{"compound": "Pb2HfTiO6", "space_group": "P4mm, #99", "system": "-2% biaxial strain in the (001) plane", "method": "GGA-PBE", "hole effective mass (harmonic mean over directions) [m0]": 0.548, "ΔE vs. the undeformed cell [meV per atom]": 4.755, "direction-averaged in-plane stress σ_ip (positive for tension) [GPa]": -2.376}
{"compound": "cubic perovskite BaSnO3", "method": "GGA-PBE", "m_e* [m0]": 0.12, "measured": "BaSnO3 (cubic perovskite, Pm-3m): electron mass 0.36 m_e (film, 7.6e+20 carriers per cm³, degenerate n-type, raised by nonparabolicity)"}
{"compound": "InGa", "space_group": "C2/m", "method": "RPBE", "calculated band-gap energy [eV]": 0.00}
{"compound": "scheelite-type AgTcO4", "space_group": "I41/a", "method": "GGA-PBE", "volume per atom [Å³/atom]": 14.6, "measured": "volume 13.84 Å³/atom (100 K, diffraction)"}
{"compound": "Nb3VO8", "space_group": "Cmmm, #65", "system": "-1% uniaxial strain along [010]", "method": "r2SCAN meta-GGA", "remark": "not the ground state", "calculated band-gap energy [eV]": 0.00}
{"compound": "TiPtSi", "space_group": "F-43m, #216", "system": "-2.4% biaxial strain in the (001) plane, other dimensions held", "method": "GW (G0W0 from PBEsol)", "calculated smallest direct gap [eV]": 2.375}
{"compound": "ScAlO3", "space_group": "R3m, #160", "system": "-2% uniaxial strain along [11-20]", "method": "PET-MAD-S 1.6 (machine-learned potential)", "volume per atom [Å³/atom]": 10.3, "measured": "unstrained ScAlO3 (Pnma): volume 9.30 Å³/atom (293 K, diffraction)"}
{"compound": "Ga5AlN6", "space_group": "Cm, #8", "system": "+1.2% biaxial strain in the (001) plane", "method": "PET-OMAD-S (machine-learned potential)", "ΔE vs. the undeformed cell [meV per atom]": 4.199, "direction-averaged in-plane stress σ_ip (positive for tension) [GPa]": 4.853}
{"compound": "zinc blende CdS", "space_group": "F-43m, #216", "system": "at 8 GPa", "method": "GGA-PBEsol", "remark": "doubtful", "average high-frequency dielectric constant": 6.420, "direction-averaged n(0)": 2.534, "measured": "CdS (hawleyite, F-43m) at ambient pressure: refractive index 2.5 (at 589 nm); CdS (zincblende, F-43m) at ambient pressure: electronic permittivity 5.27"}
{"compound": "FeCoB2", "space_group": "Pmn21, #31", "system": "-1.5% uniaxial strain along [010]", "method": "GGA-PBEsol", "maximum first-shell bond length around iron [angstrom]": 2.129, "average lateral strain [%]": 0.506}
{"compound": "WVS2Se2", "space_group": "P3m1", "system": "-1.2% biaxial strain in the (0001) plane", "method": "DFT-LDA", "net magnetization [Bohr magnetons per atom]": 0.00}
{"compound": "HfNb2N3", "space_group": "P4/mmm, #123", "system": "at 1.5 GPa", "method": "r2SCAN meta-GGA", "lattice parameter a [angstrom]": 3.134, "c-axis lattice parameter [angstrom]": 13.38, "D_calc [g/cm^3]": 10.27, "mean nearest-neighbour distance [angstrom]": 2.194, "min. Hf–1NN distance [angstrom]": 2.202, "maximum first-shell bond length around hafnium [angstrom]": 2.237}
{"compound": "GeSi4C4Sn", "space_group": "Imm2, #44", "method": "GGA-PBE", "remark": "doubtful: the k-mesh, or the interpolation on it, may be too coarse", "near-Fermi-level density of states (DOS, window half-width ≈ 0.2 eV) [states/eV per atom]": 0.141}
{"compound": "Sc2InGaO6", "space_group": "R3, #146", "system": "-1.5% uniaxial strain along [11-20]", "method": "GGA-PBE", "ΔE vs. the undeformed cell [meV per atom]": 1.741, "uniaxial normal stress (compression negative) [GPa]": -2.983}
{"compound": "TaCo3", "space_group": "R-3m, #166", "system": "+4.5% uniaxial strain along [0001], other dimensions held", "method": "EAM (force field)", "ΔE vs. the undeformed cell [meV per atom]": 24.70, "uniaxial normal stress (compression negative) [GPa]": 13.76}
{"compound": "ordered Sc0.8In0.2N", "space_group": "Immm, #71", "method": "PET-OMat-S (machine-learned potential)", "volume per atom [Å³/atom]": 11.8}